Computed values

CdZnSSe (R3m, no. 160), +1% isotropic strain within the (0001) plane by HSE06@PBE -> computed band gap 1.55 eV; vs experiment: Cd0.5Zn0.5S0.5Se0.5 (wurtzite, P63mc): band gap 2.43 eV (film, 300 K, optical transmission)
InBiO2 (P4mm) by PBE+D4+U -> volume 18.0 Å³/atom
MoPt2Ni2Si4 (P3m1, no. 156) by PBE -> computed band gap 0.00 eV
Si2CO6 (C222) by r2SCAN+rVV10 (remark: doubtful) -> hole mass (harmonic mean over directions) 2.463 m_e
FeCoB (Ima2), +1.5% biaxial strain in the (001) plane by MACE-MPA-0 (machine-learned potential) -> energy relative to the unstrained cell 5.784 meV/atom, mean in-plane stress, positive in tension 6.876 GPa
VAsBr (P3m1, no. 156), +2% strain applied along the [1-100] axis by PBE+D3(BJ) -> volume 19.6 Å³/atom
WS2, 2D form by PBEsol -> work function 5.59 eV
Zr6CN3 (R3, no. 146), +2.25% strain applied along the [0001] axis by r²SCAN -> density of states within about 0.2 eV of the Fermi level 0.602 states/eV per atom
ordered In0.5Ga0.5Te (R3m, no. 160) by SevenNet-0+D3(BJ) (machine-learned potential) (remark: without LO-TO splitting) -> highest zone-center phonon frequency 223 cm-1
GeSi2C3 (P6_3mc, no. 186) by PET-OMat-S (machine-learned potential) -> volume 11.0 Å³/atom
B8 BaO, +0.5% isotropic strain within the (0001) plane by PBE+SOC -> energy relative to the unstrained cell 0.534 meV/atom, mean in-plane stress, positive in tension 0.806 GPa
LaAl3C3 (P6_3/mmc, no. 194), -2.4% isotropic strain within the (0001) plane by PBEsol -> strain normal to the (0001) plane 1.080 %
Au3In2Sn (C2/m, no. 12) by PBEsol -> density of states within about 0.2 eV of the Fermi level 0.296 states/eV per atom
Ba2SiN2Cl2 (C2/m, no. 12) by r2SCAN+rVV10 -> formation energy -1.66 eV/atom
AlB2-type ZrB2 (P6/mmm) by PBE -> lattice constant a 3.171 Å, lattice constant c 3.545 Å, density 6.071 g/cm³, mean distance to the nearest neighbour 2.070 Å; vs experiment: a = 3.17, c = 3.532 Å (polycrystal, X-ray diffraction), density 6.12 g/cm³ (hexagonal)
alpha-Ti (P63/mmc), +1% uniaxial strain along [1-100] by LDA (remark: doubtful) -> mean Fermi velocity 2.546 10⁵ m/s
B2 CoAl (Pm-3m, no. 221), constrained to the CoFe lattice by revPBE -> net magnetic moment 0.00 μB/atom
rutile SnO2 (P42/mnm) by HSEsol -> computed band gap 2.63 eV; vs experiment: band gap 3.5 eV (n-type electrode)
MoSeTe (P-6m2, no. 187), -4.5% isotropic strain within the (0001) plane by GW (G₀W₀@PBE) -> computed smallest direct gap 1.075 eV
β-MgCl2 (P-3m1, no. 164) by PBE+D3(BJ) -> volume 22.1 Å³/atom; vs experiment: volume 22.68 Å³/atom (diffraction)
Ta2VSi6 (C222, no. 21) by PET-OMat-S (machine-learned potential) -> volume 14.1 Å³/atom
ordered PdSe0.75S1.25 (R3, no. 146) by PET-OMat-S (machine-learned potential) -> formation energy -0.23 eV/atom
Ag (Fm-3m) by PBE -> elastic constant C44 41.12 GPa; vs experiment: C44 45.4 GPa (fcc, single crystal, 298 K, adiabatic)
TiNbSi4 (Amm2, no. 38) by PBE -> lattice constant a 3.598 Å, lattice constant b 3.556 Å, lattice constant c 13.81 Å, density 4.758 g/cm³, mean distance to the nearest neighbour 2.521 Å